1. K2HgO2 in I4/mmm: optB86b-vdW atomic volume 21.1 Å³/atom; vs observed: volume = 21.42 Å³/atom (diffraction)
2. As3Rh3Sr2 in Immm, No. 71, (0 0 1) face: the study of adsorption in BEEF-vdW (on RPBE's structures) Bayesian error estimate for the CO adsorption energy (BEEF-vdW) 0.17 eV
3. tetragonal NbO4Y in I41/a, No. 88, no spin: HSE06 hybrid DFT calculated smallest valence-to-conduction band separation at the same k-point 5.74 eV, volumetric mass density 5.53 g/cm³; vs observed: NbO4Y (fergusonite, tetragonal, I41/a): density = 5.7 g/cm³ (natural mineral); NbO4Y (monoclinic fergusonite, C2/c): band gap = 4.55 eV (powder, UV-vis diffuse reflectance)
4. WSiO5 in P4/n: r2SCAN meta-GGA volumetric mass density 5.77 g/cm³, E_hull (compound itself excluded from the hull) 25 meV/atom, cohesion energy 6.43 eV per atom